Calculated properties

Task: estimate the PET-OMat-S (machine-learned potential) result for tetragonal germanium disulfide [I-42d].
Answer: V/N 25.6 Å^3/atom
As measured, it has a volume of 22.88 Å³/atom (diffraction).

Task: estimate the PBEsol result for cubic PTO [Pm-3m].
Answer: V/N 12.1 Å^3/atom
Experimentally, PbTiO3 (P4mm) has a volume of 12.68 Å³/atom (298 K, diffraction).

Task: estimate the LDA result for rhombohedral TiCrO3 [R3c].
Answer: largest local magnetic moment (spin contribution) 2.105 μB

Q: What does r2SCAN give for WO3 [Pm-3m] (-0.5% biaxial strain in the (001) plane)?
A: The strain energy is 1.745 meV/atom and the average in-plane stress (σ_xx + σ_yy)/2 (tensile > 0) is -3.636 GPa.